Simulation summary

formula; symmetry; case; functional; result; measured
rhombohedral Cs2Rb6K6Si4Te3F24; R-3m, No. 166; -; hybrid DFT (HSE06); calculated band gap with SOC 2.85 eV; -
monoclinic TiNb4S4; C2/m, No. 12; -; DFT (r2SCAN); net magnetic moment μ 0.00 μ_B/atom; -
cubic LaMn7Pt24; Pm-3m, No. 221; -; DFT (r2SCAN); "highest magnetic moment on any atom 4.15 Bohr magnetons; net magnetization 0.77 T; unsigned degree of spin polarisation at E_F 16 %; energy by which FM order is favored over the best competing order 7 meV per magnetic atom"; -
triclinic Lu7AgGe4O20(011) surface; P1, No. 1; -; DFT (r2SCAN); surface formation energy 1.10 J m-2; -
monoclinic NaBiTe2(001) surface; C2/c, No. 15; -; r²SCAN+rVV10; surface formation energy 0.32 J m-2; -
tetragonal ZrTl2; P4/mmm, No. 123; -; DFT (r2SCAN); "mass per unit volume 9.49 g/cc; formation energy with respect to competing phases 111 meV per atom; atomization energy per atom 3.28 eV atom⁻¹; density of states at the Fermi level 0.51 per eV per atom"; -
cubic Ta2FeCo3Al2; Pn-3m, No. 224; neutral vacant Fe site; DFT (r2SCAN); vacancy-induced change in total magnetic moment -1.92 Bohr magnetons; -
ZrGaSi; Cmcm; -; r²SCAN, harmonic; "r2SCAN-calculated lowest optical vibrational frequency at Γ (minus sign for imaginary modes) 40 cm^-1; highest optical phonon frequency at the Gamma point calculated with r2SCAN without LO/TO splitting 398 cm^-1; minimum r2SCAN phonon frequency at cell-doubling zone-boundary points (negative if imaginary) 21 cm^-1; r²SCAN minimum phonon frequency (negative if imaginary, otherwise set to 0) 0 cm^-1; highest phonon frequency calculated with r2SCAN 408 cm^-1; r²SCAN mean phonon frequency 205 cm^-1"; -
hexagonal Hf6Sn3C4; P-6m2, No. 187; -; DFT (PBEsol); formation energy -0.83 eV atom⁻¹; -
ZrCuGe2; P4/nmm; interstitial He; DFT (r2SCAN); ΔM_tot of the cell on adding one He atom 0.00 Bohr magnetons; -
B3 MgS; -; -; DFT (r2SCAN); formation energy -1.65 eV atom⁻¹; MgS (Fm-3m): formation enthalpy = -346 kJ/mol (298.15 K)
cubic Zn4O(BO3)2; F4132, No. 210; -; DFT (r2SCAN); bulk modulus K 134 GPa; -
Sb3Te2S; P-3m1; -; r²SCAN+rVV10; formation energy -0.15 eV atom⁻¹; -
rhombohedral Nb6Tc7Al(02-21) surface; R-3, No. 148; -; DFT (r2SCAN); work function φ 3.95 eV; -
1T-ZrS2; -; -; r²SCAN+rVV10; "G-modulus 26 GPa; E-modulus 63 GPa"; -
trigonal KZr6Se8; P-3, No. 147; -; DFT (r2SCAN); bulk modulus K 66 GPa; -
monoclinic Tm5Ru2(111) surface; C2/c, No. 15; -; DFT (r2SCAN); work function φ 2.83 eV; -
triclinic KBa8Cu3(AsO4)7(SO4); P1, No. 1; -; r²SCAN+U; calculated energy band gap 2.30 eV; -
orthorhombic BaHgSe2(012) surface; Pnma, No. 62; -; r²SCAN+rVV10; surface formation energy 0.54 J m-2; -
Fe3CoB8; Pm; (011) surface; DFT (r2SCAN); surface formation energy 2.25 J m-2; -
monoclinic Rb3Gd2ScO6; C2/m, No. 12; -; r²SCAN+rVV10; net magnetic moment μ 0.00 μ_B/atom; -
Ba2ZnWO6; R-3m; -; r²SCAN+rVV10; cell volume per atom 13.8 Å³ per atom; Ba2ZnWO6 (Fm-3m): volume = 13.37 Å³/atom (diffraction)
monoclinic Hf5Pt2Cu3In3Sn2; Cm, No. 8; -; r²SCAN+rVV10; formation energy -0.56 eV atom⁻¹; -
orthorhombic CeHf2N4; Pnma, No. 62; -; DFT (r2SCAN); "mass per unit volume 10.27 g/cc; formation energy with respect to competing phases 44 meV per atom; atomization energy per atom 6.91 eV atom⁻¹"; -